Simulation summary

We ran revTPSS on Sn2AgMg2 (I41/amd, No. 141) (using the Li2AgSn2 cell parameters) and found that its average DOS within approximately ±0.2 eV of the Fermi level is 0.383 states/eV per atom. We ran DFT-PBEsol on t-zirconium(IV) oxide (ε_[110] = -1.5%, uniaxial) and found that its cell length a is 3.567 Å, its c-axis lattice parameter is 5.191 Å, its mass density is 6.197 g cm⁻³, its mean nearest-neighbor separation is 2.071 Å, its shortest Zr–neighbor distance in the first coordination shell is 2.071 Å and its longest Zr bond length in the first coordination shell is 2.071 Å. Experiment gives unstrained ZrO2 (tetragonal, P42/nmc) a = 5.11 Å (face-centred fluorite-type cell) and a density of 6.1 g/cm³. We ran SevenNet-l3i5 (machine-learned potential) on rock-salt VC (Fm-3m) and found that its atomic volume is 9.0 Å³/atom. As measured, it has a volume of 9.14 Å³/atom (diffraction). We ran DFT (LDA) on BiIn2SbTe4 (C2/m, No. 12) and found that its calculated E_gap is 0.00 eV.